DFT results

| Compound | Symmetry | Case | Method | Remark | Result | expt. |
|---|---|---|---|---|---|---|
| Sn4CuAu2 | #12 | neutral tin vacancy defect (v_Sn) (5-fold site), 28-atom supercell, elemental reference states | r²SCAN | - | formation energy 1.2 eV | - |
| Ba3Ga5 | P63/mmc | Sr substituting for Ba (18-fold site), 1 in 12 | r²SCAN | - | density of states within about 0.4 eV of the Fermi level 0.394 states/eV per atom | - |
| Nb2HfN | #129 | - | PET-MAD-S 1.6 (machine-learned potential) | - | elastic constant C44 38.59 GPa; Poisson's ratio (Hill average) 0.342; longitudinal speed of sound in a polycrystal 4.762 km/s; transverse speed of sound in a polycrystal 2.335 km/s; elastic Debye temperature 316.7 K | - |
| RuRhPt2Al4 | P4mm | Au substituting for Ru, 1 in 4 | HSE | doubtful: it includes the strain energy of another functional's geometry | substitution energy 2.0 eV | - |
| stishovite (SiO2) | - | (101) slab, film 9.0 angstroms in thickness | GGA-PBEsol | - | calculated band gap 3.8 eV | bulk SiO2 (P42/mnm): optical gap 8.75 eV (single crystal, 290 K, optical absorption threshold) |
| LiNbO3-type SnZnO3 | #161 | ruthenium incorporated on the zinc sublattice (Ru_Zn), 1-in-8 replacement | PET-OMat-S (machine-learned potential) | - | substitution energy 2.8 eV | - |
| Ni3InSnSe2 | R-3m | neutral Sn-on-In antisite, 28-atom cell, from the pure elements | vdW-DF-cx | doubtful: it includes the strain energy of another functional's geometry | formation energy 0.1 eV | - |
| Ni2MgO4 | #63 | neutral fluorine interstitial (F_i), 42-atom host supercell | r²SCAN | - | largest shift of a host atom 0.582 Å | - |
| CsH2I | #59 | - | PBEsol+D3(BJ) | - | formation energy -0.9 eV/atom | - |
| Ba2SrTaO6 | C2/m | (010) surface, 6.0 Å film | DFT-LDA | - | calculated band gap 0.0 eV | - |
| CuAu-type InCuS2 | - | silver incorporated on the indium sublattice (Ag_In), 1-in-8 replacement | DFT-LDA | doubtful: it includes the strain energy of another functional's geometry | substitution energy 1.7 eV | - |
| Ag2GeSSe2 (100) surface | #36 | film 6.1 angstroms in thickness | r2SCAN+D3(BJ)-ATM | - | surface energy 0.3 J/m2 | - |
| Co4Cr3MnGe4 | #12 | - | GGA-PBEsol | - | volume 12 Å³/atom | - |
| PtLi2F6 | #136 | neutral platinum vacancy defect (v_Pt), 36-atom host supercell | r2SCAN+rVV10 | - | calculated gap between filled and empty levels 0.000 eV | - |
| Al3Fe4Mn (110) surface | #123 | film 4.0 angstroms in thickness | r²SCAN | - | density of states within about 0.2 eV of the Fermi level 0.403 states/eV per atom; spin polarisation near the Fermi level -13.62 %; largest spin moment on one atom 4.186 μB | - |
| Ge3Si2 (001) surface | #141 | hydrogen-terminated film, 7.0 Å thick | optPBE-vdW | - | ionization potential 5.2 eV | - |
| ZrHf4CN4 | #107 | neutral carbon vacancy defect (v_C), 50-atom host supercell | r2SCAN+SOC | - | density of states within about 0.4 eV of the Fermi level 0.275 states/eV per atom | - |
| Ga3Co2Ca | #63 | germanium incorporated on the gallium sublattice (Ge_Ga) (9-fold site), 1-in-12 replacement | SG4 | - | density of states within about 0.4 eV of the Fermi level 0.666 states/eV per atom | - |
| polar orthorhombic ZrO2 | - | platinum incorporated on the zirconium sublattice (Pt_Zr), 1-in-16 replacement | HSE | - | calculated widest gap near the Fermi level 4.177 eV; calculated gap between filled and empty levels 4.177 eV | ZrO2 (phase not stated): band gap 5.8 eV (gate oxide) |
| CuCa2Ge2 (010) surface | #12 | film 4.3 angstroms in thickness | HSE | - | work function 2.9 eV | - |
| Ag2GeTe3 (100) surface | #44 | film 8.9 angstroms in thickness | MS0 | doubtful: it includes the strain energy of another functional's geometry | surface energy 0.2 J/m2 | - |
| Pb3O4 | #135 | niobium incorporated on the lead sublattice (Nb_Pb) (6-fold site), 1-in-12 replacement | HSE | doubtful: the run may have ended in a false, metastable or unconverged electronic or spin state | calculated widest gap near the Fermi level 0.855 eV; calculated gap between filled and empty levels 0.000 eV; net spin moment of the cell 0.000 μB; largest spin moment on one atom 0.000 μB | undoped Pb3O4 (P42/mbc): band gap 2.1 eV (powder, optical) |
| Ag3SrSe3 | #148 | neutral boron interstitial (B_i), 28-atom host supercell | r²SCAN | - | largest shift of a host atom 0.852 Å | - |
| Al3Ga4N5P2 | #8 | neutral gallium vacancy defect (v_Ga) (site 2 of 4), 28-atom host supercell | B1WC | doubtful: the moment doesn't fit the electron count, so bands are partly filled on this k-mesh | calculated widest gap near the Fermi level 0.334 eV; calculated gap between filled and empty levels 0.000 eV; net spin moment of the cell 2 μB; largest spin moment on one atom 0.509 μB | - |